Calculated properties

According to r2SCAN, rhombohedral TaHfCSi [R3m, #160] has a volume of 15 Å³/atom.
At the r2SCAN level, tetragonal CuW [P4/nmm, #129] shows a volume of 14 Å³/atom.
According to PET-MAD-S 1.6 (machine-learned potential), K3TiF7 [P4/mbm] has a volume of 16 Å³/atom.
Experiment gives TiSrO3 (Pm-3m) a volume of 11.91 Å³/atom (diffraction). At the PBEsol level, cubic TiSrO₃ shows a volume of 12 Å³/atom.
At the LDA level, hexagonal Ge₂SiC [P6̄m2, #187] (at 1.5 GPa) shows a volume of 19 Å³/atom.
At the LDA level, rhombohedral ordered InTe₀.₅Se₀.₅ [R3m, #160] shows a volume of 31 Å³/atom.
At the LDA level, monoclinic Ti₂P₂As₃Cl₃ [Cm, #8] shows a volume of 20 Å³/atom.
According to PBE+D3(BJ), rhombohedral ReSSe [R3m, #160] has a volume of 18 Å³/atom.
According to r2SCAN, rhombohedral BiLiTe₂ [R3̄m, #166] has a volume of 30 Å³/atom.
When unstrained Si (Ia-3) is measured, the volume is 18.26 Å³/atom (diffraction). At the PBE level, Si [Ia-3] (-2% biaxial strain in the (001) plane) shows a volume of 18 Å³/atom.
According to PBE, cubic BiSb [F4̄3m, #216] has a volume of 46 Å³/atom.
At the rev-vdW-DF2 level, hexagonal MoTaS₂Te₂ [P6̄m2, #187] (uniaxially strained by -0.8% along [0001]) shows a volume of 21 Å³/atom.
According to PBE, tetragonal WGe₂ [I4/mmm, #139] has a volume of 16 Å³/atom.
At the PBEsol level, tetragonal In₂Ti [I4/mmm, #139] shows a volume of 21 Å³/atom.
According to PET-OMat-S (machine-learned potential), orthorhombic ordered W₀.₅Mo₀.₅O₃ [Cmm2, #35] has a volume of 14 Å³/atom.
According to PBEsol, rhombohedral HfIn₂SrO₆ [R32, #155] (at 12 GPa) has a volume of 12 Å³/atom.